rhombohedral RbPaBr6 (space group R-3m) was studied in vdW-DF-cx, where its mean atomic volume equals 37.5 Å3/atom.
Within DFT (r2SCAN), the (110) facet of orthorhombic MgGa2SiP4 (space group Pmn21) is found to have a surface energy σ of 0.72 J m-2.
Within DFT (r2SCAN), orthorhombic ZnBeAlPN4 (space group Pna21) is found to have a computed smallest direct gap of 4.87 eV.
Within r2SCAN+rVV10, tetragonal Ta9S (space group P4/mmm) is found to have a net magnetic moment μ of 0.00 μB per atom.
Mn4Sb2O9 (space group P-3c1) was studied in r2SCAN+U, where its computed electronic band gap equals 1.39 eV.
Within r2SCAN+D4, rhombohedral erbium(II) chloride (space group R3m) is found to have a calculated density of 5.28 g cm⁻³ and an energy relative to the most stable decomposition products of 48 meV/atom.
tetragonal NdZnSbO (space group P4/nmm) was studied in HSEsol, where its mean atomic volume equals 20.2 Å3/atom.
orthorhombic BaIn2Se4 (space group Pnma) was studied in r2SCAN+rVV10, where its calculated density equals 6.06 g cm⁻³, its energy relative to the most stable decomposition products equals 41 meV/atom and its crystal binding energy relative to isolated atoms equals 3.83 eV per atom.
As measured, Cd (phase not stated) has a mean surface energy of 0.675 J/m² (563 to 573 K). Within r2SCAN+rVV10, the (10-12) surface of hcp Cd (space group P63/mmc) (remark: perhaps lowered by a distortion) is found to have a surface energy σ of 0.76 J m-2.
Within r2SCAN+rVV10, tetragonal Pd2CuAg (space group P4/mmm) is found to have a calculated density of 11.07 g cm⁻³, an energy relative to the most stable decomposition products of 14 meV/atom, a crystal binding energy relative to isolated atoms of 4.13 eV per atom and a D(EF) of 0.46 per eV per atom.
N on O's site in TiGeO3 (space group R-3) was studied in r2SCAN+rVV10, against HSE06's band edges, where its depth of the deepest CTL from the closest band edge equals 0.26 eV, its acceptor energy level EA measured from the top of the valence band equals 0.26 eV, its classical energy barrier to non-radiative capture at the defect equals 0.32 eV and its photon energy at the acceptor emission maximum equals 0.95 eV.
Mn2AlB (space group P-6m2) was studied in DFT (r2SCAN), where its computed electronic band gap equals 0.00 eV.
monoclinic TlInO2(OH)2 (space group P21/c) was studied in HSE06+D3, where its computed electronic band gap equals 1.92 eV.
The (10-1) facet of monoclinic LuHfTaN4 (space group P21/c) was studied in DFT (r2SCAN), where its surface energy σ equals 1.61 J m-2.
Dy2O3 (space group Ia-3) was studied in a fit to the RPA's screening (on r2SCAN's bands), where its screening parameter μ equals 1.35 Å⁻¹.
Within DFT (r2SCAN), the (103) surface of CsHg4 (space group I4/mmm) is found to have a r2SCAN energy change on adsorption of H2O without dissociation of -0.43 eV.
triclinic MgFeRu3Os2Al2Si7 (space group P-1) was studied in r2SCAN+rVV10, where its shear modulus μ equals 127 GPa and its modulus of elasticity in tension equals 316 GPa.
Within DFT (r2SCAN), the (100) surface of CuTiRuO6 (space group P42nm) is found to have a work function Φ of 6.99 eV.
rhombohedral Zn11Fe6Sn6O32 (space group R32) was studied in r2SCAN+U, where its enthalpy of formation equals -1.77 eV per atom.
As measured, Ge0.9Sn0.1 (alloy, Fd-3m) has a smallest direct gap of 0.53 eV (film, 59 nm, 82 K, photovoltage spectroscopy). Within hybrid DFT (HSE06), monoclinic SnGe9 (space group P21) is found to have a computed smallest direct gap of 0.55 eV and a computed SOC-corrected band gap of 0.44 eV.
CdZnIn4Se4S4 (space group F-43m) was studied in r2SCAN+rVV10, where its energy relative to the most stable decomposition products equals 10 meV/atom.
PtRhO4 (space group P2/m) was studied in DFT (r2SCAN) (remark: the magnetic order is undecided), where its net magnetic moment μ equals 0.17 μB per atom.
Within r2SCAN+rVV10, monoclinic RbLaGeSeS3 (space group P21) is found to have a ⟨γ⟩_Wulff of 0.36 J m-2 and a nanoparticle formation energy (size 5 nm) of -1.419 eV per atom.
TlMg12Zn3Se16 (space group I-43m) was studied in DFT (r2SCAN) (remark: the magnetic order is undecided), where its largest atom-resolved magnetic moment equals 0.18 μ_B, its magnetic polarization J equals 0.00 T and its energy of the lowest non-ferromagnetic order relative to the ferromagnetic state equals -1 meV per magnetic atom.
monoclinic SrSbO3 (space group P21/c) was studied in hybrid DFT (HSE06), where its computed electronic band gap equals 2.01 eV.
orthorhombic Co6Pt2Si (space group Cmcm) was studied in DFT (r2SCAN), where its calculated density equals 11.90 g cm⁻³, its energy relative to the most stable decomposition products equals 124 meV/atom, its crystal binding energy relative to isolated atoms equals 5.06 eV per atom and its D(EF) equals 0.65 per eV per atom.
monoclinic BaSrOI2 (space group C2/m) was studied in r2SCAN+U ΔSCF, scaled to measurement, where its estimated lowest 4f→5d absorption energy of Ce³⁺ equals 2.90 eV.
Within r2SCAN+D4, the (100) facet of triclinic GeH2TeO6 (space group P1) is found to have a surface energy σ of 0.78 J m-2.
Within r2SCAN+rVV10, tetragonal Hf2ZrGe3Sb2Te (space group P4/nmm) is found to have a mean atomic volume of 20.9 Å3/atom.
The (010) surface of KGaOS (space group Cmcm) was studied in r2SCAN+rVV10, where its surface energy σ equals 0.31 J m-2.
Within DFT (r2SCAN), rhombohedral KBa3Ir6O19 (space group R3) is found to have a mean atomic volume of 14.5 Å3/atom.
trigonal Mg3In28CrN32 (space group P3m1) was studied in DFT (r2SCAN), where its bulk modulus equals 136 GPa.